| Crystal | Space group | Case | Theory | Remark | Result | experiment |
|---|---|---|---|---|---|---|
| Cs3K2AuSb2 | R-3m | on the lattice of Cs3K2AuAs2 | HSE | - | mean nearest-neighbor separation 3.211 Å; first-shell ⟨d⟩ at the Sb site 2.624 Å | - |
| Mn | Im-3m | at 10 GPa | GGA-PBEsol | - | mean atomic volume 10.1 Å³/atom | Mn (I-43m) at ambient pressure: volume 12.20 Å³/atom (diffraction) |
| Rb2SiH6 | Fm-3m | -2% (111) biaxial strain | GGA-PBEsol | - | m_e* 0.43 m_0 | - |
| AlN (aluminium nitride) | - | +4.5% [1-100]/[11-20] shear strain | MS2 | doubtful: the result may have an error that comes from the set-up or the analysis | orientationally averaged effective hole mass (harmonic average) 0.713 m_0 | - |
| Fe3GaSn2 | P6/mmm | - | WC | not the ground state | formation enthalpy -0.11 eV/atom | - |
| ordered Hf0.5Ti0.5SiO4 | I-4m2 | - | HSE | - | calculated energy band gap 4.26 eV | - |
| NaPtO6I | P312 | - | MACE-MPA-0 (machine-learned potential) | - | formation enthalpy -0.87 eV/atom | - |
| orthorhombic cadmium diphosphide | - | at 2 GPa | vdW-DF-cx | - | orientationally averaged effective hole mass (harmonic average) 0.528 m_0 | - |
| In2Ga2S5Se | C2 | - | r²SCAN | - | v_t (polycrystal) 2.305 km s⁻¹; Debye temperature from elastic constants 281.1 K | - |
| C6H15Cl3CuN2O | Pna21 | at 1.5 GPa | rVV10 | - | maximum local spin moment 0.558 μB | - |
| Zn2PbS3 | P-3m1 | - | r²SCAN | - | mean atomic volume 19.3 Å³/atom | - |
| ordered Mg0.5Zn0.5MoN2 | P-3m1 | under uniaxial strain of -1.2% in the [0001] direction | HSE | - | calculated lowest direct bandgap 2.565 eV | - |
| KBaGeO3F | P-6m2 | - | LAK | - | mean atomic volume 21.5 Å³/atom | - |
| LaTa2Sn2 | I4/mmm | - | GGA-PBEsol | - | DOS within ~0.2 eV of E_F 0.383 states/eV per atom | - |
| Bi2Si3O9 | P63/m | +2.4% uniaxial strain along [1-100] | M11 | - | calculated lowest direct bandgap 10.72 eV | - |
| ZrPdSi | P63mc | - | rSCAN | - | DOS within ~0.2 eV of E_F 0.255 states/eV per atom | - |
| TiAl8 | I4/mmm | - | rev-vdW-DF2 | - | DOS within ~0.2 eV of E_F 0.559 states/eV per atom | - |
| Ba2BiAsO6 | Fm-3m | - | GGA-PBEsol | without LO-TO splitting | highest phonon wavenumber at q = 0 (without LO–TO splitting) 679 1/cm | - |
| Cu3TeO3F3 | R3 | - | r²SCAN | - | magnetic moment 0.20 μB/atom | - |
| Cu6InSn | P-6m2 | - | HSE | - | DOS within ~0.2 eV of E_F 0.242 states/eV per atom | - |
| PuGe3 | Pm-3m | - | DFT-LDA | not the ground state | magnetic moment 1.17 μB/atom | - |
| ordered PbCd0.5Hg0.5Se2 | P3m1 | - | GGA-PBEsol | - | m_e* 0.12 m_0 | - |
| YAlTa2O8 | P2 | - | GGA-PBEsol | - | calculated energy band gap 3.67 eV | - |
| Ta2MoCrN4 | P-6m2 | - | HSE | - | formation enthalpy -0.48 eV/atom | - |
| Fe3S4 | C2/m | - | GGA-PBEsol | - | calculated energy band gap 0.00 eV | - |
| Pd4AuCuSn2 | Pmmm | - | PET-OMat-S (machine-learned potential) | - | min. optical phonon freq. at Γ (imag. as negative) 44.56 1/cm | - |
| KAg3ZrSe2S2 | Cmm2 | +1% (001) biaxial strain | r²SCAN | - | calculated energy band gap 1.55 eV | - |
| Hf2VSi2Ge | Cmmm | - | r²SCAN | - | mean atomic volume 16.2 Å³/atom | - |
| NaNbO3 (sodium metaniobate) | Pm-3m | - | v2-sregTM | doubtful | m_e* 0.41 m_0 | - |
| Sc4CoCu2Ga | R-3m | +2.4% (10-10) biaxial strain | HSE | - | mean atomic volume 17.6 Å³/atom | - |
| AlB2 | P6/mmm | -2% uniaxial strain along [1-100] | PET-OMat-S (machine-learned potential) | - | strain energy 5.761 meV per atom; uniaxial normal stress (compression negative) -11.09 GPa | - |
| CsScMnCl6 | P312 | - | GGA-PBEsol | doubtful | m_e* 5.65 m_0 | - |